DFT results

At the PBEsol level, Ba2ZrPbO6 (Fm-3m) shows a calculated smallest direct gap of 1.954 eV.

In the lab, unstrained SiC (cubic, F-43m) shows a smallest direct gap of 6.0 eV (300 K). According to SCAN, 39R-SiC (R3m, no. 160) (under biaxial strain of +3% in the (112̄0) plane) has a calculated smallest direct gap of 3.176 eV.

According to PBEsol0, K₂TaNbO₆ (P4/mmm, no. 123) has a calculated smallest direct gap of 4.001 eV.

Experiment gives unstrained Cs2LiYCl6 (Fm-3m) a band gap of 7.5 eV (estimate from optical spectroscopy). According to optB88-vdW, CLYC (Cs₂LiYCl₆) (uniaxial [110] strain of +1%) has a calculated smallest direct gap of 4.866 eV.

At the HSE06 level, a freestanding sheet of WSSe (ε_biax = +0.75% in plane) shows a calculated smallest direct gap of 2.230 eV.

In experiments on CuI (γ, zincblende, F-43m), the band gap is 3.12 eV (0 K, direct). At the PBE+D3(BJ) level, wurtzite CuI (P6₃mc, no. 186) shows a calculated smallest direct gap of 1.256 eV.

According to PBE, Y₂ZrO₅ (C2/c, no. 15) (under biaxial strain of +0.75% in the (001) plane) has a calculated smallest direct gap of 4.275 eV.

At the r2SCAN level, Zn₃InGaO₆ (R3m, no. 160) shows a calculated smallest direct gap of 1.394 eV.